Calculations on rhombohedral Ta7Cr (space group R-3m, rhombohedral) with optB88-vdW yield a V/N of 17.4 Å3/atom.
Calculations on Ca2Ga2O5 (space group Ima2) with HSE06+BSE yield a reflectance at 589 nm of 10.08 % and an index of refraction n for 589 nm light of 1.930.
Calculations on zircon-type scandium phosphate (uniaxial strain ∥ [100]: +1.6%) with DFT (r2SCAN) (remark: doubtful) yield an orientationally averaged effective hole mass (harmonic average) of 2.587 m_e.
With hybrid DFT (HSE06), we obtain for tetragonal BaZnCd6 (space group P4/mmm, tetragonal) a lowest q = 0 optical phonon frequency ν_opt (minus sign if imaginary) of 39.38 1/cm.
With DFT-LDA, we obtain for monoclinic C2H6N4Se2 (space group P21/c, monoclinic) (ε_biax = +1.5% in the (001) plane, all other strains zero) an effective mass of electrons of 3.42 m_e.
Calculations on monoclinic ordered W0.5Mo0.5S2 (space group Cm, monoclinic) with HSEsol yield a theoretical band gap Eg of 1.41 eV. Measurements on W0.5Mo0.5S2 (alloy, P63/mmc) find a band gap of 1.4 eV (photoluminescence at ambient conditions).
Calculations on monoclinic Bi2WO6 (bismuth tungstate) (space group C2/m, monoclinic) (uniaxial strain ∥ [010]: -4.5%) with DFT (r2SCAN) (remark: doubtful) yield an effective mass of electrons of 1.99 m_e.
With DFT (r2SCAN), we obtain for tetragonal Ti2TaAl (space group P4/mmm, tetragonal) a unit-cell edge length a of 3.293 Å, a unit-cell parameter c of 6.240 Å, a calculated density of 7.451 g/cm^3 and a mean nearest-neighbour distance of 2.797 Å.
With hybrid DFT (HSE06), we obtain for Fe2Mn (space group C2/m) a magnetization M of 0.00 μ_B/atom.
With DFT (PBEsol), we obtain for orthorhombic Cu3VSe4 (copper vanadium selenide) (space group Imm2, orthorhombic) an electronic density of states near the Fermi level (within about 0.4 eV) of 0.435 states/eV per atom.
Calculations on tetragonal ordered Mg0.25Cd0.75Te (space group I-42m, tetragonal) ((110) in-plane biaxial strain of +1.5%) with PET-OMat-S (machine-learned potential) yield a strain energy of 3.021 meV per atom and a mean in-plane stress σ∥ (positive = tensile) of 0.883 GPa.
Calculations on monoclinic Ca2SiO4 (dicalcium silicate) (space group P21/m, monoclinic) with DFT (r2SCAN) yield an effective mass of electrons of 0.55 m_e.
Calculations on RhCo2Ru2Al5 (space group P4/mmm) with MACE-MPA-0 (machine-learned potential) yield a C44 of 119.0 GPa, a polycrystalline Poisson's ratio ν (Hill average) of 0.251, a polycrystalline longitudinal sound velocity of 6.889 km/s, a polycrystalline transverse sound velocity of 3.973 km/s and a Debye temperature from elastic constants of 560.9 K.
With hybrid DFT (HSE06), we obtain for Ni3AgCu2Au2 (space group R3m) an electronic density of states near the Fermi level (within about 0.2 eV) of 0.368 states/eV per atom.
Calculations on tetragonal strontium hafnate with DD-RSH-CAM yield a theoretical Eg^dir of 6.864 eV. In the lab, SrHfO3 (Pnma) shows a band gap of 6.1 eV (film, spectroscopic ellipsometry).
With HSE06+D3, we obtain for triclinic C8H8OSe2 (space group P-1, triclinic) a unit-cell edge length a of 7.011 Å, a unit-cell parameter b of 8.051 Å, a unit-cell parameter c of 8.209 Å, a calculated density of 2.183 g/cm^3, a mean nearest-neighbour distance of 1.226 Å and a shortest center-to-vertex distance in the C coordination polyhedron of 1.086 Å.
With HSEsol, we obtain for monoclinic Nb3W6Mo2 (space group C2/m, monoclinic) (in the unit cell of V3W6Mo2) a theoretical band gap Eg of 0.00 eV.
Calculations on orthorhombic Hf4Ni4BiSb3 (space group Amm2, orthorhombic) with r2SCAN+D3(BJ) yield a V/N of 20.7 Å3/atom.
Calculations on tetragonal PbTa2O6 (lead metatantalate) (space group P4/mmm, tetragonal) with DFT (PBEsol) yield a formation energy of -2.59 eV atom⁻¹.
Calculations on monoclinic BaHfSb2O8 (space group C2/m, monoclinic) (ε_biax = +1.5% in the (001) plane, all other strains zero) with DFT (r2SCAN) yield a strain energy of 2.552 meV per atom and a mean in-plane stress σ∥ (positive = tensile) of 1.899 GPa.
With rSCAN, we obtain for CePt (space group R-3m) an electronic density of states near the Fermi level (within about 0.2 eV) of 1.390 states/eV per atom and a ⟨vF⟩ of 3.865 10⁵ m/s.
Calculations on MgHgCdSe3 (space group P3m1) with PET-OMAD-S (machine-learned potential) yield a lowest q = 0 optical phonon frequency ν_opt (minus sign if imaginary) of 16.39 1/cm.
Calculations on orthorhombic Ti3MoAl2 (space group Cmmm, orthorhombic) ((100) in-plane biaxial strain of +3%) with PET-MAD-S 1.6 (machine-learned potential) yield a V/N of 16.6 Å3/atom.
With DFT (r2SCAN), we obtain for hcp Co (space group P63/mmc) (spins up-down-up-down) an electronic density of states near the Fermi level (within about 0.4 eV) of 1.117 states/eV per atom and a highest spin magnetic moment among all atomic sites of 1.730 μB. Experiment gives Co (P63/mmc) an ordered moment of 1.72 μB (for Co, 0 K, neutron diffraction).
With r2SCAN+SOC, we obtain for tetragonal Sr2PtAuGa12 (space group I4/mmm, tetragonal) ((100) in-plane biaxial strain of +3%) an electronic density of states near the Fermi level (within about 0.4 eV) of 0.283 states/eV per atom.
With DFT (PBEsol), we obtain for orthorhombic MnFe3Al2 (space group Cmmm, orthorhombic) (at 6 gigapascals) a V/N of 10.9 Å3/atom.
With MACE-MPA-0 (machine-learned potential), we obtain for tetragonal Sr2Ca2Sb2Se (space group I4/mmm, tetragonal) (remark: without LO-TO splitting) a top zone-centre optical mode of 316 1/cm.
Calculations on tetragonal Cu3AsTe4 (space group I-42m, tetragonal) (strained +1.5% in shear between [110] and [001]) with hybrid DFT (HSE06) yield an electronic density of states near the Fermi level (within about 0.2 eV) of 0.129 states/eV per atom.
Calculations on monoclinic NbMoW4CN5 (space group Pm, monoclinic) with HSEsol yield a V/N of 10.0 Å3/atom.
With rVV10, we obtain for YbCl2 (space group P-3m1) a V/N of 27.2 Å3/atom. Experimentally, YbCl2 (Pbca) has a volume of 25.61 Å³/atom (diffraction).
Calculations on C7H6N4Te3 (space group P-1) with AK13 yield a theoretical band gap Eg of 1.47 eV.
With hybrid DFT (HSE06), we obtain for orthorhombic Rb2MgIBr3 (space group Immm, orthorhombic) (at 4.5 gigapascals) a V/N of 31.9 Å3/atom.